DFT results

Task: estimate the BEEF-vdW result for interstitial N in NiIr2 (space group Immm).
Answer: N binding energy (one added atom) -2.43 eV, effective volume of one added nitrogen atom 8.1 Å³ and Δμ_tot of the cell upon incorporation of a single N atom 0.00 Bohr magnetons

Task: estimate the a fit to the RPA's screening (on r2SCAN's bands) result for Ga4CdSb4Se (space group R3m).
Answer: inverse screening length μ 1.14 Å⁻¹

Q: What does r²SCAN give for the (10-10) face of Rh3MgB2 (space group P6/mmm)?
A: The γ_surf is 1.9 J/m^2.

Q: What does r²SCAN give for SnPt2Tb (space group P6_3/mmc)?
A: The density is 13.72 g/cm³, the energy above the convex hull of competing phases is -26 meV atom⁻¹ and the DOS(E_F) is 0.45 per eV per atom.

Task: estimate the r²SCAN result for TiMgLi2O4 (space group I-42m).
Answer: self-trapped electron level depth 1.87 eV, self-trapping energy of the electron polaron 0.79 eV and electron self-trapping energy at a metal or metalloid site 0.79 eV

Q: What does a calculation of effective masses (r2SCAN on HSE06's structure, without spin-orbit coupling) give for GaMg2AgS4 (space group I-42m)?
A: The electron DOS mass is 0.25 m_0, the hole density-of-states effective mass is 6.83 m_0, the direction-averaged hole mass is 2.92 m_0, the smallest vertical gap to the next band up among states near the conduction band edge is 0.94 eV, the minimum directional electron effective mass is 0.25 m_0 and the m*_e along the heaviest axis is 0.27 m_0.

Task: estimate the r²SCAN result for Hf2Y3N4 (space group C2/m).
Answer: E_surf for the lowest-energy termination of the most easily formed face in the N-rich limit 1.29 J/m^2 and Φ (lowest-energy face, lowest-energy termination, N-rich limit) 2.76 eV

Task: estimate the r²SCAN result for the (0001) surface of Ba8La15SbO32 (space group R-3m) (remark: may be polar).
Answer: γ_surf 0.8 J/m^2

Task: estimate the r2SCAN+rVV10 result for α-BaZn2As2 (space group Pnma).
Answer: mean atomic volume 23 Å3/atom
In the lab, it shows a volume of 23.19 Å³/atom (diffraction).

Q: What does r²SCAN give for BaSrCaSeO6 (space group F-43m)?
A: The ΔH_f is -2.4 eV atom⁻¹.

Task: estimate the the study of a defect (r2SCAN, against HSE06's band edges, with one trapped carrier's self-interaction removed) result for Ga on Si's site in MgCdSi2P4 (space group I-4).
Answer: E_f(defect) at E_F = (E_V + E_C)/2 for the most favorable chemical potentials 0.63 eV and defect formation energy E_f (most stable site, E_F at mid-gap, growth conditions favoring the defect) 0.63 eV

Q: What does r²SCAN give for NiY3Te (space group C2/m)?
A: The degree of elongation of the equilibrium particle shape is 1.55, the flatness of the equilibrium crystal shape is 1.17, the Wulff area ratio A_{hkl}/A_total for the dominant form is 33 %, the Wulff-averaged surface energy is 0.721 J/m^2, the E_f of a 5 nm nanoparticle is -0.608 eV atom⁻¹ and the Wulff crystal sphericity is 0.87.